DFT results

Q: What does PBEsol give for PtAg [P4/mmm, No. 123]?
A: The isotropic shear modulus μ (Hill approximation) is 50.74 GPa, the Hill-averaged Young's modulus is 139.8 GPa, the Poisson's ratio νH in the Hill approximation is 0.378, the polycrystalline P-wave velocity is 4.018 km s⁻¹, the aggregate shear-wave velocity VS is 1.780 km s⁻¹ and the θD^el is 238.8 K.

Q: What does PBEsol give for Ga3In3SbAs5 [Cm, No. 8]?
A: The isotropic shear modulus μ (Hill approximation) is 30.38 GPa, the Hill-averaged Young's modulus is 77.58 GPa, the Γ-point frequency of the computational cell's topmost phonon branch is 242.6 cm⁻¹, the InGaSb2–InGaAs2 mixing energy (R3m endmembers as reference) is -4.906 meV atom⁻¹, the Poisson's ratio νH in the Hill approximation is 0.277 and the empirically predicted hardness HV is 4.587 GPa.

Task: estimate the MACE-MPA-0 (machine-learned potential) result for SrPb2Ti3O9 [P4mm].
Answer: isotropic shear modulus μ (Hill approximation) 35.38 GPa, Hill-averaged Young's modulus 89.33 GPa, elastic stiffness constant C11 181.9 GPa, elastic stiffness constant C12 81.77 GPa, elastic stiffness constant C13 50.84 GPa and elastic stiffness constant C33 41.01 GPa

Task: estimate the MACE-MPA-0 (machine-learned potential) result for Cd2Cu3Co3N2 [P-4m2, No. 115].
Answer: isotropic shear modulus μ (Hill approximation) 45.94 GPa, Hill-averaged Young's modulus 124.2 GPa, elastic stiffness constant C11 204.2 GPa, elastic stiffness constant C12 114.4 GPa, elastic stiffness constant C13 113.3 GPa and elastic stiffness constant C33 168.5 GPa

In the lab, PtCo (phase not stated) shows a Young's modulus of 196.13 GPa (tempered after quenching, partly ordered).
Task: estimate the MEAM (force field) result for PtCo [C2/m, No. 12].
Answer: isotropic shear modulus μ (Hill approximation) 70.17 GPa, Hill-averaged Young's modulus 191.0 GPa, Poisson's ratio νH in the Hill approximation 0.361, polycrystalline P-wave velocity 4.541 km s⁻¹, aggregate shear-wave velocity VS 2.119 km s⁻¹ and θD^el 298.4 K

Q: What does MACE-MPA-0 (machine-learned potential) give for Mg2Co [P6222]?
A: The isotropic shear modulus μ (Hill approximation) is 24.22 GPa, the Hill-averaged Young's modulus is 64.58 GPa, the elastic stiffness constant C11 is 106.2 GPa, the elastic stiffness constant C12 is 51.20 GPa, the elastic stiffness constant C13 is 37.61 GPa and the elastic stiffness constant C33 is 116.0 GPa.

Task: estimate the PET-MAD-S 1.6+D3(BJ) (machine-learned potential) result for Sn3S4Se2 [C2/m, No. 12].
Answer: isotropic shear modulus μ (Hill approximation) 20.06 GPa, Hill-averaged Young's modulus 51.04 GPa and Poisson's ratio νH in the Hill approximation 0.272

Q: What does PBE+D3(BJ) give for Y3LaO4I4 [I4mm, No. 107]?
A: The isotropic shear modulus μ (Hill approximation) is 24.03 GPa, the Hill-averaged Young's modulus is 58.60 GPa, the Γ-point frequency of the computational cell's topmost phonon branch is 562.5 cm⁻¹, the LaOI–YOI mixing energy (P4/nmm endmembers as reference) is 10.99 meV atom⁻¹ and the Poisson's ratio νH in the Hill approximation is 0.219.

Q: What does PBEsol give for NaLiTa2O6 [R3]?
A: The isotropic shear modulus μ (Hill approximation) is 38.54 GPa, the Hill-averaged Young's modulus is 100.4 GPa, the Γ-point frequency of the computational cell's topmost phonon branch is 783.5 cm⁻¹, the LiTaO3–NaTaO3 mixing energy (R-3 endmembers as reference) is 9.195 meV atom⁻¹, the Poisson's ratio νH in the Hill approximation is 0.303 and the polycrystalline P-wave velocity is 4.489 km s⁻¹.

Task: estimate the PBE result for Ca2Rb2Cs3As3 [Imm2, No. 44].
Answer: isotropic shear modulus μ (Hill approximation) 10.02 GPa, Hill-averaged Young's modulus 25.20 GPa, Γ-point frequency of the computational cell's topmost phonon branch 176.2 cm⁻¹, Rb5Ca2As3–Cs5Ca2As3 mixing energy (I4/mmm endmembers as reference) 5.527 meV atom⁻¹, Poisson's ratio νH in the Hill approximation 0.258 and polycrystalline P-wave velocity 2.882 km s⁻¹

As measured, ZnO (P63mc) has a shear modulus of 44.2 GPa and a Young's modulus of 116 GPa (ceramic, 298 K, 1.8% porosity).
Task: estimate the PBEsol+D3(BJ) result for ZnO [F-43m].
Answer: isotropic shear modulus μ (Hill approximation) 21.95 GPa, Hill-averaged Young's modulus 62.91 GPa, elastic stiffness constant C11 166.9 GPa, elastic stiffness constant C12 151.9 GPa and elastic stiffness constant C44 43.33 GPa

Task: estimate the PET-OMat-S (machine-learned potential) result for Sn3Mn6MgGe3 [P-6m2, No. 187].
Answer: isotropic shear modulus μ (Hill approximation) 51.64 GPa, Hill-averaged Young's modulus 131.0 GPa, Γ-point frequency of the computational cell's topmost phonon branch 295.4 cm⁻¹, MgMn6Sn6–MgMn6Ge6 mixing energy (P6/mmm endmembers as reference) 56.32 meV atom⁻¹, Poisson's ratio νH in the Hill approximation 0.269 and polycrystalline P-wave velocity 4.713 km s⁻¹

As measured, NaCl (Fm-3m) has a shear modulus of 14.71 GPa (300 K), a Young's modulus of 40 GPa (polycrystal, hot forged), a C11 of 46.8 GPa (rock salt, single crystal, bending and torsion), a C12 of 12.8 GPa (halite, single crystal, 298 K), a C44 of 12.6 GPa (rock-salt, single crystal, 293 K) and a Poisson's ratio of 0.25 (rock salt).
Q: What does PBE give for rock-salt NaCl [Fm-3m]?
A: The isotropic shear modulus μ (Hill approximation) is 14.46 GPa, the Hill-averaged Young's modulus is 36.21 GPa, the elastic stiffness constant C11 is 48.44 GPa, the elastic stiffness constant C12 is 12.27 GPa, the elastic stiffness constant C44 is 12.44 GPa and the Poisson's ratio νH in the Hill approximation is 0.252.

Task: estimate the PET-OMAD-S (machine-learned potential) result for Ge3C [R3m, No. 160].
Answer: isotropic shear modulus μ (Hill approximation) 43.66 GPa, Hill-averaged Young's modulus 113.7 GPa, elastic stiffness constant C11 153.2 GPa, elastic stiffness constant C12 53.78 GPa, elastic stiffness constant C13 62.46 GPa and elastic stiffness constant C33 206.1 GPa

Q: What does EAM (force field) give for Fe2PtNi [Pmmm]?
A: The isotropic shear modulus μ (Hill approximation) is 42.68 GPa and the Hill-averaged Young's modulus is 118.0 GPa.

Task: estimate the SevenNet-l3i5 (machine-learned potential) result for ordered ZnTe0.25Se0.5S0.25 [P-42m, No. 111].
Answer: isotropic shear modulus μ (Hill approximation) 20.30 GPa, Hill-averaged Young's modulus 54.37 GPa, Γ-point frequency of the computational cell's topmost phonon branch 259.3 cm⁻¹, Zn4Se3S–Zn4Te3S mixing energy (P-43m endmembers as reference) 11.63 meV atom⁻¹, Poisson's ratio νH in the Hill approximation 0.339 and polycrystalline P-wave velocity 4.093 km s⁻¹

Q: What does PET-OMAD-S (machine-learned potential) give for AlGa10SbP12 [P1, No. 1]?
A: The isotropic shear modulus μ (Hill approximation) is 27.22 GPa, the Hill-averaged Young's modulus is 72.65 GPa, the Γ-point frequency of the computational cell's topmost phonon branch is 435.6 cm⁻¹, the Ga5AlP6–Ga5SbP6 mixing energy (Cm endmembers as reference) is 6.779 meV atom⁻¹, the Poisson's ratio νH in the Hill approximation is 0.335 and the polycrystalline P-wave velocity is 5.190 km s⁻¹.

Q: What does MACE-MPA-0 (machine-learned potential) give for LiAsSe2 [C2/m, No. 12]?
A: The isotropic shear modulus μ (Hill approximation) is 11.08 GPa, the Hill-averaged Young's modulus is 26.94 GPa, the Poisson's ratio νH in the Hill approximation is 0.216, the polycrystalline P-wave velocity is 2.679 km s⁻¹, the aggregate shear-wave velocity VS is 1.613 km s⁻¹ and the θD^el is 185.7 K.

Q: What does MEAM (force field) give for NiPd [P-6m2, No. 187]?
A: The isotropic shear modulus μ (Hill approximation) is 66.52 GPa, the Hill-averaged Young's modulus is 178.3 GPa, the elastic stiffness constant C11 is 294.2 GPa, the elastic stiffness constant C12 is 157.3 GPa, the elastic stiffness constant C13 is 115.4 GPa and the elastic stiffness constant C33 is 306.3 GPa.

Q: What does PET-OMat-S+D3(BJ) (machine-learned potential) give for In4AlAs2Sb3 [R3m]?
A: The isotropic shear modulus μ (Hill approximation) is 20.96 GPa, the Hill-averaged Young's modulus is 54.86 GPa, the elastic stiffness constant C11 is 80.80 GPa, the elastic stiffness constant C12 is 33.75 GPa, the elastic stiffness constant C13 is 28.31 GPa and the elastic stiffness constant C33 is 88.31 GPa.

Experiment gives SnBaO3 (Pm-3m) a shear modulus of 99.9 GPa (polycrystal, 95% dense, ultrasonic pulse-echo), a Young's modulus of 244 GPa (powder, ultrasonic pulse-echo) and a Poisson's ratio of 0.22 (cubic, ceramic).
Q: What does PBEsol give for perovskite SnBaO3?
A: The isotropic shear modulus μ (Hill approximation) is 97.06 GPa, the Hill-averaged Young's modulus is 239.3 GPa, the elastic stiffness constant C11 is 281.8 GPa, the elastic stiffness constant C12 is 83.11 GPa, the elastic stiffness constant C44 is 95.55 GPa and the Poisson's ratio νH in the Hill approximation is 0.233.

Q: What does PBEsol give for ordered GaAs0.2Sb0.8 [Cm, No. 8]?
A: The isotropic shear modulus μ (Hill approximation) is 32.44 GPa, the Hill-averaged Young's modulus is 81.14 GPa, the Poisson's ratio νH in the Hill approximation is 0.251, the empirically predicted hardness HV is 4.899 GPa, the polycrystalline P-wave velocity is 4.195 km s⁻¹ and the aggregate shear-wave velocity VS is 2.421 km s⁻¹.

Task: estimate the PBE+D3(BJ) result for SnSe2 [Fd-3m, No. 227].
Answer: isotropic shear modulus μ (Hill approximation) 22.10 GPa, Hill-averaged Young's modulus 54.91 GPa, elastic stiffness constant C11 55.77 GPa, elastic stiffness constant C12 25.37 GPa, elastic stiffness constant C44 28.41 GPa and Poisson's ratio νH in the Hill approximation 0.242

Task: estimate the Stillinger-Weber (force field) result for Zn6Se2STe3 [P31m, No. 157].
Answer: isotropic shear modulus μ (Hill approximation) 33.94 GPa, Hill-averaged Young's modulus 89.68 GPa, Γ-point frequency of the computational cell's topmost phonon branch 407.0 cm⁻¹ and Zn2SeTe–Zn2STe mixing energy (P3m1 endmembers as reference) -1.321 meV atom⁻¹